DFT results

At the DFT-PBE level, Nb3V3SnGe (space group No. 25) (uniaxial [010] strain of -2.4%) shows a volume of 16.2 Å³ per atom.

According to DFT (LDA), Ge2SbInTe5 (space group No. 156) has a volume of 27.4 Å³ per atom.

At the DFT-PBEsol level, LuOCl (space group No. 129) shows a volume of 15.6 Å³ per atom.

According to rigid-ion Morse (force field), GeSi2O6 (space group No. 5) (uniaxial [100] strain of -3%) has a volume of 13.5 Å³ per atom.

According to DFT-r2SCAN, InGa4Sb5 (space group No. 119) has a volume of 30.1 Å³ per atom.

At the MACE-MPA-0 (machine-learned potential) level, c-Zr3N4 (space group I-43d) shows a volume of 11.1 Å³ per atom. As measured, Zr3N4 (I-43d) has a volume of 10.94 Å³/atom (diffraction).

At the DFT-PBEsol level, W3MoSi8 (space group C2/m) (-1.5% uniaxial strain along [100]) shows a volume of 13.2 Å³ per atom.

At the DFT-PBE level, Li2SrTa2S7 (space group No. 139) shows a volume of 20.9 Å³ per atom.

According to DFT-PBE, HfZrO4 (space group No. 115) has a volume of 11.4 Å³ per atom.

According to PBE+rVV10L, Hf3GeO8 (space group No. 12) has a volume of 11.9 Å³ per atom.

According to PET-OMAD-S (machine-learned potential), Hf2Zr3N5 (space group No. 166) has a volume of 11.6 Å³ per atom.

At the PET-OMat-S+D3(BJ) (machine-learned potential) level, AlB2N2P (space group No. 187) shows a volume of 13.0 Å³ per atom.